DFT results

Crystal & Space group & Functional & Birefringence in HSE06 & Refractive index in HSE06 & experiment \\
\hline
orthorhombic LaInO3 & Pnma & HSE06, on the structure from r2SCAN, of the electrons alone, at long wavelengths & 0.032 & 2.054 & - \\
SnTe & Pnma & HSE06, on the structure from r2SCAN+rVV10, of the electrons alone, at long wavelengths & 0.682 & 4.387 & SnTe (rock salt, Fm-3m): refractive index 6.5 (300 K) \\
Gd$_{3}$Ga$_{5}$O$_{12}$ & Ia$\bar{3}$d & HSE06, on the structure from r2SCAN, of the electrons alone, at long wavelengths & 0.000 & 1.935 & refractive index 1.97 (at 589 nm, gemmological index) \\
GdAu$_{3}$O$_{6}$ & P$\bar{3}$m1 & HSE06, on the structure from r2SCAN, of the electrons alone, at long wavelengths & 0.513 & 2.300 & - \\
Li$_{3}$Ti$_{4}$NiPt$_{3}$In$_{3}$Sn & Cm & HSE06, on the structure from r2SCAN+rVV10, of the electrons alone, at long wavelengths & 0.050 & 4.430 & - \\
LiBO$_{2}$ & Pbcm & HSE06, on the structure from r2SCAN, of the electrons alone, at long wavelengths & 0.085 & 1.586 & - \\
SbAsSe$_{3}$ & P3m1 & HSE06, on the structure from r2SCAN+rVV10, of the electrons alone, at long wavelengths & 1.729 & 4.584 & - \\
ScSb & F$\bar{4}$3m & HSE06, on the structure from r2SCAN+rVV10, of the electrons alone, at long wavelengths & 0.000 & 2.780 & - \\
CdI2-type SiS$_{2}$ & P$\bar{3}$m1 & HSE06, on the structure from r2SCAN+rVV10, of the electrons alone, at long wavelengths & 0.582 & 2.455 & - \\
PbHfS$_{3}$ & R3c & HSE06, on the structure from r2SCAN+rVV10, of the electrons alone, at long wavelengths & 0.177 & 2.988 & - \\
GdTaO3 & Amm2 & HSE06, on the structure from r2SCAN, of the electrons alone, at long wavelengths & 0.716 & 2.514 & - \\
GeSe & Cmc2$_{1}$ & HSE06, on the structure from r2SCAN+D4, of the electrons alone, at long wavelengths & 0.417 & 3.391 & GeSe (Pnma): refractive index 4.25 (at 589 nm) \\
Bi$_{2}$Ti$_{4}$O$_{11}$ & C2/c & HSE06, on the structure from r2SCAN+rVV10, of the electrons alone, at long wavelengths & 0.115 & 2.348 & - \\
wurtzite GeSi & - & HSE06, on the structure from r2SCAN+rVV10, of the electrons alone, at long wavelengths & 0.135 & 3.462 & - \\
KAsP$_{2}$O$_{7}$ & C2 & HSE06, on the structure from r2SCAN, of the electrons alone, at long wavelengths & 0.138 & 1.617 & - \\
Gd$_{2}$Au$_{4}$O$_{9}$ & P4$_{2}$/mnm & HSE06, on the structure from r2SCAN, of the electrons alone, at long wavelengths & 0.608 & 2.332 & - \\